Calculated properties

crystal	space group	system	method	remark	result	experiment
TeZr	P63mc, no. 186	-	DFT (PBEsol)	-	volume 26.9 Å³ per atom	TeZr (P-6m2): volume = 23.63 Å³/atom (diffraction)
AgCu2In2Pd3	R3m, no. 160	-	AM05	-	calculated VBM–CBM gap 0.00 eV	-
FO2Pd	C2221, no. 20	lattice fixed to that of NiO2F	DFT (r2SCAN)	-	θD from the mean sound velocity 392.2 K	-
YMnFeGe2	I-4m2	+0.75% biaxial strain in the (001) plane	PBEsol+DMFT	-	calculated VBM–CBM gap 0.00 eV	-
Ag2Bi4Mg2Sr3	P-3m1, no. 164	under biaxial strain of +2.4% in the (0001) plane, other dimensions fixed	DFT (r2SCAN)	-	energy relative to the unstrained structure 12.23 meV/atom; mean biaxial stress (tension positive) 2.519 GPa	-
ordered AlP0.5As0.5	R3m, no. 160	-	DFT (PBEsol)	doubtful: it relaxed to a cell whose proportions differ from the given one's by over 8%	c13 42.22 GPa; c33 153.3 GPa; c44 37.39 GPa; VRH Poisson's ratio 0.273; empirically predicted hardness HV 6.413 GPa; longitudinal wave speed cL in a polycrystal 6.658 km/s	-
D022 Al3V	I4/mmm, no. 139	-	HSEsol	-	DOS near EF (about ±0.2 eV) 0.090 states/eV per atom	-
Ru3Pt	Imm2	+1.5% shear strain between [100] and [010]	WC	-	DOS near EF (about ±0.2 eV) 1.093 states/eV per atom; Fermi velocity averaged over the Fermi surface 3.815 10⁵ m/s	-
C2H10N2OSe3W	P21/c, no. 14	lattice fixed to that of C2H10N2OS3W	HSE06+D3	-	calculated VBM–CBM gap 2.75 eV	-
Au2BaSeSnTe3	P1, no. 1	-	DFT (PBEsol)	-	ΔHf -0.54 eV/atom	-
AcLi2NaP2	P-3m1, no. 164	uniaxial strain ∥ [0001]: -1.6%	DFT (PBEsol)	-	photon energy at which the absorption coefficient reaches 10 μm⁻¹ 1.445 eV; reflectance at 589 nm 37.73 %; refractive index at a wavelength of 589 nm 3.769; extinction coefficient k at 589 nm 1.212; refractive index at a wavelength of 193 nm 1.149; extinction coefficient k at 193 nm 2.344	-
AsCu3	Pm-3m	-	SevenNet-l3i5 (machine-learned potential)	-	B0 118 GPa	-
B-O5Ta2	C2/c, no. 15	-	BEEF-vdW	-	hole effective mass (harmonic mean over directions) 4.113 m₀	-
palmierite-type Ba3O8V2	-	-	hybrid DFT (HSE06)	-	calculated lowest direct bandgap 5.511 eV; median energy of optical excitations 9.378 eV	band gap = 3.57 eV (powder, UV-vis diffuse reflectance)
titanite-type CaGe2O5	C2/c, no. 15	-	MVS	-	calculated VBM–CBM gap 3.83 eV	-
Co3Ir3W2	P-6m2, no. 187	under biaxial strain of +1.5% in the (11-20) plane, other dimensions fixed	PET-OMat-S (machine-learned potential)	-	energy relative to the unstrained structure 12.76 meV/atom; mean biaxial stress (tension positive) 9.852 GPa	-
AgF3Li2	P-3m1, no. 164	-	DFT (LDA)	-	median energy of optical excitations 7.666 eV	-
Al2CrFe2Ir2Ti	P-4m2, no. 115	-	WC	not the ground state	ΔHf -0.51 eV/atom	-
Au5Cu5Sn2	P2, no. 3	at 7.5 GPa	DFT (r2SCAN)	-	volume 15.1 Å³ per atom	-
Ba6IrO	P-31m	-	SevenNet-l3i5 (machine-learned potential)	-	c11 1.95 GPa; c12 0.70 GPa; c13 0.66 GPa; c33 52.24 GPa; c44 -0.06 GPa	-
O6TeW	P4/mmm, no. 123	-	TPSS	doubtful: it includes the strain energy of another functional's geometry	ΔHf -1.37 eV/atom	-
Al3MoRu2	P4/mmm, no. 123	lattice fixed to that of Ti3MoRu2	GAM	-	DOS near EF (about ±0.2 eV) 0.881 states/eV per atom; isotropic shear modulus μ (Hill approximation) 82.99 GPa; Young's modulus (Voigt–Reuss–Hill average) 208.2 GPa; c11 203.7 GPa; c12 106.6 GPa; c13 108.7 GPa	-
Sr4CaZn	P4/mmm	-2.4% biaxial strain in the (001) plane	WC	-	DOS near EF (about ±0.2 eV) 1.141 states/eV per atom	-
CoNiSn2Sr	P4/nmm, no. 129	+0.5% equibiaxial strain in (001)	DFT (r2SCAN)	-	volume 20.7 Å³ per atom	-